Sr8Fe3N8 (C2/m): theory against experiment

### Volume
| source | value | notes |
|---|---|---|
| PBE | 19.02 Å³/atom | calculated |
| r2SCAN | 18.8 Å³/atom | calculated |
| measured | 18.96 Å³/atom | 295 K, diffraction |